Simulation summary

AlS (space group R3m)
functional: HSE06+D3
calculated band-gap energy: 2.1 eV

Hf2ZrN4 (space group Cmcm)
functional: DFT (r2SCAN)
calculated band-gap energy: 0.2 eV

In4AsP3 (space group Amm2)
functional: hybrid DFT (HSE06)
calculated band-gap energy: 1.1 eV

Zn3Al2Te6 (space group R3)
functional: DD-r²SCANH with spin-orbit coupling
calculated band-gap energy: 2.5 eV

CuPrS2 (space group P21/c)
functional: hybrid DFT (HSE06)
remark: 4f levels left out
calculated band-gap energy: 2.0 eV

AcH3 (space group Fm-3m)
functional: hybrid DFT (HSE06)
calculated band-gap energy: 1.3 eV

Sc2Ti2O7 (space group Fd-3m)
functional: hybrid DFT (HSE06)
calculated band-gap energy: 4.0 eV

Cd2GeS4 (space group I-42m)
functional: HSE06+D3
calculated band-gap energy: 3.2 eV

Y2O4 (space group C2/m)
functional: DD-r²SCANH with spin-orbit coupling
calculated band-gap energy: 6.9 eV

Mg2SeS (space group R-3m)
functional: r²SCAN+rVV10
calculated band-gap energy: 2.6 eV

Te5O4F22 (space group I41/a)
functional: G0W0 with spin-orbit coupling
calculated band-gap energy: 7.5 eV

ZrMg6S8 (space group Fm-3m)
functional: hybrid DFT (HSE06)
calculated band-gap energy: 3.0 eV

Zn16Si8O31S (space group P1)
functional: r²SCANh
calculated band-gap energy: 3.5 eV

SnZrO4 (space group Cmmm)
functional: r²SCAN0
calculated band-gap energy: 5.2 eV

Sr5Ti2N6 (space group C2/c)
functional: hybrid DFT (HSE06)
calculated band-gap energy: 2.6 eV

AgIn7Si4F24 (space group P-43m)
functional: PBE0
calculated band-gap energy: 5.1 eV

Pt4SrAs6 (space group C2/c)
functional: r²SCAN+rVV10
calculated band-gap energy: 0.3 eV

rhombohedral perovskite GaLaO3, start: r²SCAN
functional: GW (G₀W₀@r²SCAN)
calculated band-gap energy: 6.0 eV
experiment: GaLaO3 (Pnma): band gap 4.4 eV

CdNa2S2 (space group P3m1)
functional: hybrid DFT (HSE06)
calculated band-gap energy: 2.0 eV

In24AuAs7Se24 (space group P1)
functional: r²SCAN+rVV10
calculated band-gap energy: 0.6 eV

B20 RhGe (space group P213)
functional: DFT (r2SCAN)
calculated band-gap energy: 0.0 eV
experiment: band gap 0 eV (metallic, no gap)

GeTe2 (space group I-42d)
functional: G0W0 with spin-orbit coupling
calculated band-gap energy: 0.8 eV
experiment: GeTe2 (phase not stated): optical gap 0.82 eV (film, annealed at 100 °C, partly crystallised, Tauc plot)

ZrMoO4 (space group I41/amd)
functional: r²SCAN+rVV10
calculated band-gap energy: 1.9 eV

ZnRe4Ti5 (space group R-3m)
functional: DFT (r2SCAN)
calculated band-gap energy: 0.0 eV

spinel Rh2MgO4 (space group Fd-3m)
functional: hybrid DFT (HSE06)
calculated band-gap energy: 3.1 eV

BiLaSrBaO6 (space group P-1)
functional: hybrid DFT (HSE06)
calculated band-gap energy: 3.6 eV

Ga8Zn16CuAg7S32 (space group I-42m)
functional: r²SCANh
calculated band-gap energy: 2.5 eV

Sc11Cu12YSr12Se36 (space group C2/m)
functional: hybrid DFT (HSE06)
calculated band-gap energy: 1.6 eV

Ti4Zr12MgBa15O48 (space group Cm)
functional: r²SCANh
calculated band-gap energy: 4.1 eV

MoRb2F8 (space group Pnma)
functional: hybrid DFT (HSE06)
calculated band-gap energy: 4.3 eV

defect chalcopyrite Al2ZnSe4, start: r²SCAN
functional: GW (G₀W₀@r²SCAN)
calculated band-gap energy: 4.0 eV
experiment: band gap 3.52 eV (13 K, optical energy gap)

orthorhombic TaBiO4
functional: evGW0
calculated band-gap energy: 4.8 eV
experiment: TaBiO4 (phase not stated): band gap 2.7 eV